Within DFT (r2SCAN), the Sr2NbO4 (101) surface (space group I4/mmm) is found to have an adsorption energy of whole H2 in r2SCAN of -0.10 eV.
The (210) facet of LiSH (lithium bisulfide) (space group Pcca) was studied in r2SCAN+rVV10, where its surface energy equals 0.29 J/m2.
the Cu15Si4 (111) surface (space group I-43d) was studied in RPBE, where its adsorption energy of N by RPBE equals 0.79 eV.
Ca5Al5Sn (space group P-6m2) was studied in r2SCAN, from the Fermi surface, where its mean plasma frequency equals 2.59 eV.
Within r2SCANh, Bi7ScGe6O24 (space group R3) is found to have a calculated band gap of 4.89 eV.
the CsDyHgTe3 (100) surface (space group Cmcm) (against: water) was studied in HSE06, as a correction to r2SCAN+rVV10 (remark: a learned potential puts a cut that couldn't be used 0.06 J/m² lower; 4f levels left out), where its ionisation energy by HSE06 equals 4.53 eV and its electron affinity by HSE06 equals 2.84 eV.
cryolite-type trisodium hexafluorochromate was studied in r2SCAN+rVV10 (remark: the magnetic order is undecided), where its largest atomic moment equals 2.39 μB, its magnetisation equals 0.29 T and its lead of parallel spins over the best other order equals 0.0 meV per magnetic atom.
The (11-21) surface of ZrReSi (space group P-62m) was studied in the study of adsorption in HSE06 (starting from r2SCAN's structures) (remark: on one of two sides that nearly tie), where its adsorption energy of H by HSE06 equals -1.488 eV.
TiTeS (space group P-3m1) was studied in r2SCAN+rVV10, where its formation energy equals -1.18 eV/atom.
Within DFT (r2SCAN), the NdPd2Ge (110) surface (space group Pnma) is found to have a surface energy of 1.21 J/m2.
Within r2SCAN+rVV10, rock-salt yttrium(III) phosphide is found to have a volume of 22.8 Å³/atom. In the lab, it shows a volume of 22.57 Å³/atom (diffraction).
Within r2SCAN+rVV10, ordered SbTe0.5S2.5 (space group Cmcm) is found to have a volume of 29.9 Å³/atom.